DFT results

According to r²SCAN, Mn6GaAlC2 (space group P4/mmm, no. 123) has a formation energy from the elements of -0.19 eV atom⁻¹.

At the PBEsol, Reuss's bound at 300 K level, scandium vanadate (ScVO4) (space group Cmcm, no. 63) shows a PBEsol-calculated K_Reuss at 300 K of 80.5 GPa. Experimentally, ScVO4 (zircon, I41/amd) has a bulk modulus of 178 GPa (300 K, high-pressure powder XRD).

At the r²SCAN level, VFeCo2As2 (space group Pmn21, no. 31) shows a maximum local magnetic moment of 3.02 μB, a saturation magnetization of 0.00 T, a magnitude of the spin polarisation P at the Fermi energy of 0.0 % and a lowest energy among non-FM spin configurations, referenced to FM of -12 meV per magnetic atom.

At the PBE level, Lu2Fe3Co (space group R-3m, no. 166) shows a maximum local magnetic moment of 2.14 μB, a saturation magnetization of 0.83 T, a magnitude of the spin polarisation P at the Fermi energy of 17 % and a lowest energy among non-FM spin configurations, referenced to FM of 98 meV per magnetic atom.

At the HSE06 level, KWSbO6 (space group P-1, no. 2) shows a calculated E_g (direct) of 4.13 eV.

At the r2SCAN+U level, Ca2MnRuO6 (space group P21/c) shows a maximum local magnetic moment of 3.18 μB, a saturation magnetization of 0.10 T, a magnitude of the spin polarisation P at the Fermi energy of 100 % and a lowest energy among non-FM spin configurations, referenced to FM of -125 meV per magnetic atom.

At the HSE06 level, SnSi2S6 (space group Fdd2, no. 43) shows a calculated E_g (direct) of 3.40 eV.

According to r²SCAN, LiCoGa2 (space group Fm-3m) has a shear modulus of 58.4 GPa and a modulus of elasticity of 151 GPa.

At the PBE level, La2HfN2S2 (space group I4/mmm, no. 139) shows a magnetization M of 0.00 μB/atom.

At the r2SCAN+rVV10 level, HgMoTe (space group P63/mmc, no. 194) shows a crystal density of 8.82 g/cm³, a decomposition energy (negative if stable) of 48 meV per atom, a cohesive energy of the solid of 3.20 eV atom⁻¹ and a DOS at E_F of 0.43 per eV per atom.

According to PBE, SrCuAl2Si (space group I4mm, no. 107) has a formation energy from the elements of -0.38 eV atom⁻¹.

At the r2SCAN+rVV10 level, BaAg2SiSe4 (space group I222, no. 23) shows a crystal density of 5.61 g/cm³, a decomposition energy (negative if stable) of -13 meV per atom and a cohesive energy of the solid of 3.94 eV atom⁻¹. In experiments on BaAg2SiSe4 (tetragonal, I-42m), the density is 5.631 g/cm³ (calculated from X-ray cell).

According to r2SCAN+rVV10, Cu2S (space group P21/c) has a mean atomic volume of 14.5 Å³/atom. Experiment gives Cu2S (P43212) a volume of 15.02 Å³/atom (diffraction).

According to PBE, Gd6Mg2Zn (space group P-62m, no. 189) has a maximum local magnetic moment of 7.30 μB, a saturation magnetization of 0.00 T, a magnitude of the spin polarisation P at the Fermi energy of 0.0 % and a lowest energy among non-FM spin configurations, referenced to FM of -6 meV per magnetic atom.

According to HSE06, BaBeSn2S6 (space group P1, no. 1) has a calculated E_g (direct) of 3.00 eV.

At the r2SCAN+rVV10 level, Rb2SiS3 (space group C2/m, no. 12) shows a mean atomic volume of 29.0 Å³/atom. In experiments on Rb2SiS3 (C2/m), the volume is 29.48 Å³/atom (296 K, diffraction).

At the r2SCAN+U level, KNiCoF6 (space group P4mm, no. 99) shows a formation energy from the elements of -2.41 eV atom⁻¹.

At the r2SCAN+rVV10 level, UO2(OH)2·H2O (space group Cm, no. 8) shows a crystal density of 4.59 g/cm³, a decomposition energy (negative if stable) of 64 meV per atom and a cohesive energy of the solid of 4.84 eV atom⁻¹. Experiment gives UO3(H2O)2 (schoepite, Pbca) a density of 4.8 g/cm³.

According to r2SCAN+U, CsTlFe2O4 (space group R-3, no. 148) has a magnetization M of 0.00 μB/atom.

According to r²SCAN, Tm3Ir (space group Pnma, no. 62) has a formation energy from the elements of -0.70 eV atom⁻¹.

According to PBE, chromium(II) chloride (CrCl2) (space group Pnnm, no. 58) has a formation energy from the elements of -0.98 eV atom⁻¹. When it is measured, the formation enthalpy is -395.4 kJ/mol (orthorhombic, 298 K).

At the r²SCAN level, Na2Mn3Cl8 (space group R-3m, no. 166) shows a crystal density of 2.63 g/cm³, a decomposition energy (negative if stable) of 0 meV per atom and a cohesive energy of the solid of 3.48 eV atom⁻¹.

According to r2SCAN+rVV10, cesium tetrachloroaluminate (CsAlCl4) (space group Pnma, no. 62) has a calculated band gap of 6.24 eV.

According to HSEsol, Li2Mg3Te4 (space group P-42m, no. 111) has a calculated E_g (direct) of 3.15 eV, a crystal density of 3.75 g/cm³ and a decomposition energy (negative if stable) of 40 meV per atom.

According to HSEsol, La2NH3 (space group P42/mcm) has a calculated E_g (direct) of 1.95 eV, a crystal density of 5.07 g/cm³ and a decomposition energy (negative if stable) of 31 meV per atom.

At the r²SCAN level, KNaTiO3 (space group C2/c, no. 15) shows a formation energy from the elements of -2.68 eV atom⁻¹.

At the r2SCAN+rVV10 level, PbEuTe2 (space group P4/mmm, no. 123) shows a magnetization M of 0.00 μB/atom.

At the PBE level, TmCoNi3B4 (space group Pmn21, no. 31) shows a crystal density of 8.44 g/cm³, a decomposition energy (negative if stable) of 27 meV per atom and a DOS at E_F of 0.54 per eV per atom.

According to PBE, Hf7B4N5 (space group R-3m) has a formation energy from the elements of -1.40 eV atom⁻¹.

According to r2SCAN+U+rVV10, MnI2 (space group Pnma) has a calculated band gap of 2.84 eV. Experimentally, MnI2 (P-3m1) has a band gap of 4.4 eV (film, 1 layer, scanning tunnelling microscopy and spectroscopy).

According to PBE, Lu7Au2Te2 (space group Imm2) has a crystal density of 10.70 g/cm³, a decomposition energy (negative if stable) of 7 meV per atom, a cohesive energy of the solid of 4.42 eV atom⁻¹ and a DOS at E_F of 0.76 per eV per atom.

At the PBE level, CaPtSi (space group Pnma, no. 62) shows a formation energy from the elements of -0.94 eV atom⁻¹.